{"compound": "AlIn2P2Sb", "space_group": "Imm2", "system": "+2% [001] uniaxial strain", "method": "DFT-LDA", "remark": "doubtful: the gap is so narrow that the bands may be crossed or inverted", "calculated bandgap [eV]": 0.06}
{"compound": "Au3RbSe2", "space_group": "P-3m1", "method": "revPBE", "volume per atom [Å³/atom]": 33.1, "experiment": "volume 28.17 Å³/atom (diffraction)"}